Calculated properties

1. TiRuIr2 (space group P4/mmm): DFT (r2SCAN) average DOS within approximately ±0.2 eV of the Fermi level 1.006 states/eV per atom, Fermi velocity averaged over the Fermi surface 4.235 10⁵ m/s, VRH shear modulus G 155.3 GPa, Young's modulus (Voigt–Reuss–Hill average) 398.0 GPa, C11 425.1 GPa, C12 248.3 GPa
2. BeMnSe₂ (space group I4̄2d, #122): PET-OMat-S (machine-learned potential) (remark: not the ground state) bulk modulus K 62 GPa
3. HfGeO₄ (space group I4̄m2, #119), at the lattice parameters of TiGeO₄: GW (G₀W₀@PBE) calculated minimum vertical band gap 6.720 eV
4. GeSe (space group P6₃/mmc, #194), 0.5 GPa: DFT-PBEsol atomic volume 21.7 A^3/atom [observed: GeSe (Pnma) at ambient pressure: volume = 22.57 Å³/atom (diffraction)]